Simulation summary

formula, symmetry, case, method, remark, result, expt.
LaCuOSe, P4/nmm, -, DFT-HSE06, -, calculated smallest direct gap 2.687 eV, band gap 2.8 eV (ZrCuSiAs type)
Al4P3Sb, I-42m, -, DFT-r2SCAN, -, calculated smallest direct gap 1.511 eV, -
MgYNO, Pmc21, -, r2SCAN+D3(BJ)-ATM, -, calculated smallest direct gap 1.970 eV, -
In2TeS4, C2/m, -2.25% biaxial strain in the (001) plane, RS-DDH, -, calculated smallest direct gap 2.196 eV, -
TlPbI3, I4/mcm, -, DFT-HSE06, -, calculated smallest direct gap 2.126 eV, "TlPbI3 (Cmcm): band gap 2.23 eV (powder, 295 K, diffuse reflectance)"
ScSiTe3, P-31m, -, QSGW, -, calculated smallest direct gap 2.048 eV, -
Na2MoO2Se2, C2/c, on the lattice of Na2MoO2S2, DFT-HSE06, doubtful: it relaxed to a cell whose proportions differ from the given one's by over 8%, calculated smallest direct gap 2.298 eV, -
SnHf2SiO8, Cmmm, on the lattice of SnGe2SiO8, mBJ, -, calculated smallest direct gap 4.281 eV, -
AlBAs2, P-4m2, +0.75% biaxial strain in the (001) plane, r2SCAN+D3(BJ), -, calculated smallest direct gap 0.800 eV, -
ordered Mg0.2Cd0.8Se, R3m, -2.4% biaxial strain in the (0001) plane, DFT-r2SCAN, -, calculated smallest direct gap 1.254 eV, -
ordered Cd0.25Zn0.75O, Amm2, on the lattice of MgZn3O4, DFT-r2SCAN, -, calculated smallest direct gap 0.770 eV, "Cd0.25Zn0.75O (alloy, P63mc): band gap 2.46 eV (film, near-band-edge luminescence)"
ordered Ga0.2Al0.8N, Imm2, -, mBEEF, -, calculated smallest direct gap 3.980 eV, -
BaBi2Al2O7, R32, -0.75% biaxial strain in the (0001) plane, DD-PBE0, -, calculated smallest direct gap 5.887 eV, -
AgAlS2, R-3m, -, MS2, -, calculated smallest direct gap 2.617 eV, "AgAlS2 (chalcopyrite, I-42d): band gap 3.13 eV"
MgO2, Pa-3, -3% biaxial strain in the (001) plane, evGW0@PBEsol, -, calculated smallest direct gap 8.154 eV, "MgO2 (Pa-3): optical gap 4.41 eV (nanostructure, UV-Vis absorption)"
MgCd2S2Se, I-4m2, on the lattice of MgZn2S2Se, WC, -, calculated smallest direct gap 1.848 eV, -
MgHg2Zn5Se8, P3m1, on the lattice of MgHg2Zn5S8, M06-2X, -, calculated smallest direct gap 4.210 eV, -
ordered Sn0.125Si0.875, Cm, -1.6% biaxial strain in the (001) plane, GW (G₀W₀@HSE06), -, calculated smallest direct gap 1.173 eV, -
BaCu2P4, Fddd, -, DFT-HSE06, -, calculated smallest direct gap 1.128 eV, -
In3Al2P4As, R3m, on the lattice of Ga3Al2P4As, DFT-HSE06, -, calculated smallest direct gap 2.565 eV, -
Sn4ZrS5Se5, P3m1, -, HSE06+D3(BJ), -, calculated smallest direct gap 1.600 eV, -
Hf2SnS3Se3, P3m1, -, HSE06+D3(BJ), -, calculated smallest direct gap 2.015 eV, -
α-PbO2, Pbcn, +1.2% shear strain between [001] and [100], DFT-HSE06, -, calculated smallest direct gap 0.357 eV; energy relative to the unstrained cell 0.352 meV/atom; shear stress 0.699 GPa, -
AlGe2Sb, I-42d, +1.6% biaxial strain in the (001) plane, DFT-r2SCAN, -, calculated smallest direct gap 0.396 eV, -
Rb2TeO2F4, I4/m, -1.6% uniaxial strain along [001], DFT-HSE06, -, calculated smallest direct gap 5.329 eV, -
H2HgNCl, Pmma, -, evGW@r2SCAN, -, calculated smallest direct gap 5.616 eV, -
RbPbTlBr6, P312, +1.5% biaxial strain in the (11-20) plane, DFT-r2SCAN, -, calculated smallest direct gap 1.880 eV, -
PoO2, Fm-3m, "+3% biaxial strain in the (001) plane, other dimensions held", HISS+SOC, -, "calculated smallest direct gap 3.748 eV; energy relative to the unstrained cell 34.48 meV/atom; mean in-plane stress, positive in tension 13.08 GPa", -
SO3, P21/c, +2.25% biaxial strain in the (001) plane, r2SCAN+D3(BJ), -, calculated smallest direct gap 6.187 eV, -
ordered AlP0.75As0.25, P-4m2, +1.6% uniaxial strain along [100], revTPSS, -, calculated smallest direct gap 1.399 eV, -
Ag2HgGeSSe3, Cm, -0.5% biaxial strain in the (001) plane, HLE16, -, calculated smallest direct gap 0.810 eV, -
GeTiO4, Cc, on the lattice of GeSiO4, DD-r2SCANH, -, calculated smallest direct gap 8.084 eV, -